Calculated properties

Q: What does PBEsol give for Pb5 S2 Se3 (I4/mmm) (-1.5% equibiaxial strain in (001)) (remark: doubtful: the gap is so narrow that the bands may be crossed or inverted)?
A: The calculated smallest valence-to-conduction band gap at the same k-point is 0.035 eV.

Task: estimate the vdW-DF2 result for Bi1 Ge2 In1 Te5 (Cm).
Answer: calculated smallest valence-to-conduction band gap at the same k-point 0.622 eV

Task: estimate the GAM result for NbO2F (Imma).
Answer: calculated smallest valence-to-conduction band gap at the same k-point 1.931 eV
Experimentally, NbO2F (alloy, Pm-3m) has a band gap of 3.2 eV.

Task: estimate the TASK result for F6 Rb1 Sb1 (R-3).
Answer: calculated smallest valence-to-conduction band gap at the same k-point 7.468 eV

Task: estimate the HSEsol result for Be5 S1 Te4 (R3m).
Answer: calculated smallest valence-to-conduction band gap at the same k-point 2.658 eV

Task: estimate the DD-r2SCANH result for Bi1 Nb1 O4 (I4₁/a).
Answer: calculated smallest valence-to-conduction band gap at the same k-point 4.805 eV
Measurements on Bi1 Nb1 O4 (P-1) find an optical gap of 3.36 eV (at an unstated temperature, by diffuse reflectance, on a polycrystal).

Q: What does r2SCAN give for Hg1 Mg1 Te2 (I-42d) (under 2 GPa pressure)?
A: The calculated smallest valence-to-conduction band gap at the same k-point is 1.407 eV.

Q: What does HSE06 give for Au1 Ba1 O2 (C2/m) (at the lattice parameters of CaAuO₂)?
A: The calculated smallest valence-to-conduction band gap at the same k-point is 3.193 eV.

Task: estimate the DD-r2SCANH result for YAgSSe (R-3m).
Answer: calculated smallest valence-to-conduction band gap at the same k-point 2.811 eV

Q: What does HSE06 give for Ag1 Rb1 Te1 (P4/nmm)?
A: The calculated smallest valence-to-conduction band gap at the same k-point is 1.588 eV.

Task: estimate the PBEsol result for 2H-ZnS (applied [0001]–[1-100] shear of +1.5%).
Answer: calculated smallest valence-to-conduction band gap at the same k-point 2.144 eV
When unstrained ZnS (2H, P63mc) is measured, the band gap is 3.91 eV (2 K, gap at Gamma).

Task: estimate the DD-r2SCANH result for K2CaH3F (Immm) (-1% biaxial strain in the (001) plane).
Answer: calculated smallest valence-to-conduction band gap at the same k-point 6.500 eV

Task: estimate the GW (G₀W₀@PBEsol) result for N9 Sb1 (R-3) (under 4 GPa pressure).
Answer: calculated smallest valence-to-conduction band gap at the same k-point 3.831 eV

Task: estimate the optB88-vdW result for Ba2AlNbO6 (Fm-3m) (+2.4% uniaxial strain along [111]).
Answer: calculated smallest valence-to-conduction band gap at the same k-point 2.892 eV

Task: estimate the PBEsol0 result for Al1 In4 N5 (R3m).
Answer: calculated smallest valence-to-conduction band gap at the same k-point 1.652 eV

Q: What does HSE06 give for CaSnP2 (I-42d)?
A: The calculated smallest valence-to-conduction band gap at the same k-point is 2.181 eV and the hole effective mass (harmonic mean over directions) is 0.462 mₑ.

Task: estimate the PBE0 result for Al1 In3 N1 P3 (Cm) (applied [100]–[010] shear of +1.2%).
Answer: calculated smallest valence-to-conduction band gap at the same k-point 1.105 eV, ΔE vs. the undeformed cell 0.320 meV/atom and shearing stress 0.404 GPa

Q: What does HSE06 give for Ga2 O5 Sr1 Zn1 (C2)?
A: The calculated smallest valence-to-conduction band gap at the same k-point is 3.516 eV.

Task: estimate the HSE06 result for NaCl-type BaO.
Answer: calculated smallest valence-to-conduction band gap at the same k-point 3.324 eV
As measured, BaO (Fm-3m) has a smallest direct gap of 3.98 eV (NaCl type, single crystal, 2 K, direct gap at X point).

Task: estimate the HSE06 result for KNaBa2Br6 (R3) (+1.5% biaxial strain in the (0001) plane, other dimensions held).
Answer: calculated smallest valence-to-conduction band gap at the same k-point 5.612 eV

Q: What does mBEEF give for Ba2 Ca1 O6 Se1 (Fm-3m)?
A: The calculated smallest valence-to-conduction band gap at the same k-point is 2.962 eV.

Task: estimate the HSE06 result for Hg5 S7 Zn2 (I-4m2).
Answer: calculated smallest valence-to-conduction band gap at the same k-point 0.966 eV

Q: What does r2SCAN+D4 give for Ag1 Cd2 Ga1 S4 (Pmn2₁)?
A: The calculated smallest valence-to-conduction band gap at the same k-point is 1.619 eV.
Measurements on it find an optical gap of 2.15 eV (orthorhombic, 300 K).

Task: estimate the HSE06 result for Ca3 O4 Zn1 (Cmmm) (uniaxial [001] strain of -2.4%, laterally clamped).
Answer: calculated smallest valence-to-conduction band gap at the same k-point 4.849 eV

Q: What does HSE06 give for Ga2Al2P3As (Pmm2)?
A: The calculated smallest valence-to-conduction band gap at the same k-point is 2.243 eV.

Task: estimate the HSE06+D3 result for Mg2Ga2S2Se3 (P-3m1).
Answer: calculated smallest valence-to-conduction band gap at the same k-point 1.672 eV

Task: estimate the r2SCAN result for Au2 S3 Se1 Sn1 Zn1 (P1).
Answer: calculated smallest valence-to-conduction band gap at the same k-point 1.684 eV

Task: estimate the HSE06 result for Mg1 Te6 Zn5 (P3m1) (+0.8% equibiaxial strain in (10-10)).
Answer: calculated smallest valence-to-conduction band gap at the same k-point 2.169 eV

Q: What does HSE06 give for Li3 N1 (Pm-3m) (uniaxially strained by +2% along [001])?
A: The calculated smallest valence-to-conduction band gap at the same k-point is 2.473 eV.

Q: What does HSE06 give for Ag1 Ge1 In1 Se4 (I-4) (uniaxial [001] strain of +1.5%, laterally clamped)?
A: The calculated smallest valence-to-conduction band gap at the same k-point is 1.880 eV, the ΔE vs. the undeformed cell is 0.804 meV/atom and the uniaxial stress (+ tensile, − compressive) is 0.640 GPa.

Task: estimate the AM05 result for YSeCl (F-43m) (on the lattice of LaSeCl).
Answer: calculated smallest valence-to-conduction band gap at the same k-point 2.446 eV

Q: What does LDA give for Br1 Ca4 Cl1 H6 (C2/m) (+1.5% equibiaxial strain in (010))?
A: The calculated smallest valence-to-conduction band gap at the same k-point is 1.500 eV.